DFT results

Calculations on D023 zirconium trialuminide (I4/mmm) with r2SCAN meta-GGA yield a bulk modulus of 110 GPa.

With the study of adsorption in HSE06 (starting from r2SCAN's structures), we obtain for the (110) Ti4Cr2Ge5 surface (Ibam) a ΔE_H* (HSE06) of -0.494 eV.

With r2SCANh, we obtain for Ag4SnSe5 (I4/m) a formation energy from the elements of -0.19 eV per atom.

Calculations on Rh10GeAs4 (R-3m) with r2SCAN meta-GGA yield a formation energy from the elements of -0.51 eV per atom.

Calculations on the (110) surface of YPd2In (Fm-3m) with RPBE (remark: on (110), next to In, Pd and Y) yield an E_ads(dissociated O2, adjacent fragments, RPBE) of -5.43 eV.

Calculations on K6ZnS4 (P63mc) with r2SCAN+rVV10 yield a volumetric mass density of 2.29 g/cm3, a ΔE vs. competing phases of -23 meV atom⁻¹ and an atomisation energy per atom of 3.07 eV per atom.

With the study of a defect in DD-RSH-CAM (on r2SCAN+rVV10's structures), we obtain for lithium in an interstitial position (Li_i) in ordered GeSe0.5S0.5 (P21/m) an E_C − E_D (DD-RSH-CAM) of 0.55 eV, an E_A − E_VBM of the defect (DD-RSH-CAM) of 0.95 eV and a distance of the deepest charge transition level from the closer band edge, calculated with DD-RSH-CAM of 0.55 eV.

Calculations on Y4Ge3 (I-43d) with r2SCAN+rVV10 yield a cell volume per atom of 24.5 Å3/atom.

Calculations on Pd6Ag2S (Cmmm) with HSE06 hybrid DFT yield a volumetric mass density of 10.43 g/cm3 and a ΔE vs. competing phases of 104 meV atom⁻¹.

Calculations on Hf2Nb2C3 (C2/m) with r2SCAN meta-GGA yield a volumetric mass density of 10.24 g/cm3, a ΔE vs. competing phases of 20 meV atom⁻¹ and a D(E_F) of 0.30 per eV per atom.

With r2SCAN meta-GGA, we obtain for the (10-13) MgHf2N3 surface (P-3m1) an E_vac − E_F of 2.86 eV.

Calculations on Zn16Si16As16P15N (C2) with r2SCANh yield a computed band gap of 1.88 eV.

With r2SCAN meta-GGA, we obtain for a neutral N vacancy in Sc7NbN8 (Fm-3m) (N-rich) an E_form of 4.11 eV.

With r2SCAN meta-GGA, we obtain for LiCo3Ga4 (Pmmm) a volumetric mass density of 7.92 g/cm3, a ΔE vs. competing phases of 57 meV atom⁻¹, an atomisation energy per atom of 3.57 eV per atom and a D(E_F) of 0.34 per eV per atom.

With HSE06 hybrid DFT, we obtain for NaTbP2S6 (P-1) (remark: 4f levels left out) a computed min. direct gap of 3.57 eV and a computed E_gap with SO coupling of 3.55 eV.

Calculations on Mg2HgSe3 (Cc) with HSE06 hybrid DFT yield a computed min. direct gap of 2.15 eV, a computed E_gap with SO coupling of 2.04 eV, a volumetric mass density of 4.92 g/cm3 and a ΔE vs. competing phases of 10 meV atom⁻¹.

Calculations on Mg3Se2S (Cc) with derived from HSE06, and from the study of self-trapping (r2SCAN, with the carrier's self-interaction removed), with any spin-orbit correction yield a computed bandgap with any SOC correction, minus the depth of the hole polaron level of 3.07 eV.

With RPBE, we obtain for the (0001) Ga2Hf5N3 surface (R-3m) (slab: large) an adsorption energy of atomic hydrogen at the GGA-RPBE level of -1.224 eV.

With r2SCAN+rVV10, we obtain for the (10-14) surface of Na2Pb3S4 (R-3m) a specific surface energy of 0.44 J/m^2.

With r2SCAN meta-GGA, we obtain for Hf in dilute solid solution in Nb3AlC2 (P63/mmc) a dilute heat of solution of Hf of -1.21 eV, a solution energy of Hf at the solubility limit of -0.05 eV and a relaxation volume of the Hf solute of 2.6 Å³.

With r2SCAN+U ΔSCF, scaled to measurement, we obtain for TlLaP2S6 (P21/c) a lowest Ce³⁺ 4f–5d absorption energy of 3.28 eV and an emission energy E_em of the 5d → 4f transition of Ce³⁺ of 2.81 eV.

With r2SCAN+U, we obtain for La2MoO6 (I41/acd) a bulk modulus of 104 GPa.

In experiments on InSbO4 (monoclinic), the density is 6.89 g/cm³. Calculations on InSbO4 (indium antimonate) (P2/c) with r2SCAN meta-GGA yield a volumetric mass density of 6.89 g/cm3, a ΔE vs. competing phases of 10 meV atom⁻¹ and an atomisation energy per atom of 4.43 eV per atom.

With r2SCAN+rVV10, we obtain for a neutral missing calcium atom (VCa) in Ca4In2O (I41/amd) a M_tot(with vacancy) − M_tot(pristine) of 0.00 μ_B.

With r2SCAN meta-GGA, we obtain for the (10-11) Zr4Zn3 surface (P6/mmm) an E_vac − E_F of 3.55 eV.

Calculations on the (110) LaNi4In6 surface (I-42m) with r2SCAN meta-GGA yield a r2SCAN molecular adsorption energy of H2O of -0.95 eV.

With r2SCAN meta-GGA, we obtain for the (100) surface of PtZnBi (F-43m) an E_vac − E_F of 4.43 eV.

Calculations on the (31-2) ScTi4N5 surface (C2/m) with r2SCAN meta-GGA yield a specific surface energy of 1.48 J/m^2.

With r2SCAN+rVV10, we obtain for Bi2Sn3Se6 (R-3m) a cell volume per atom of 27.9 Å3/atom.

In experiments on ZrGeTe (P4/nmm), the band gap is 0 eV (tetragonal ZrSiS-type (PbFCl-type), metallic, no gap). Calculations on ZrGeTe (P4/nmm) with rev-vdW-DF2 yield a computed band gap of 0.00 eV.

With r2SCAN meta-GGA, we obtain for the (10-12) Lu2CoAl3 surface (P63/mmc) an E_vac − E_F of 3.53 eV.

Calculations on the (102) AgCu2SbSe4 surface (I-4) with r2SCAN+rVV10 yield a specific surface energy of 0.41 J/m^2.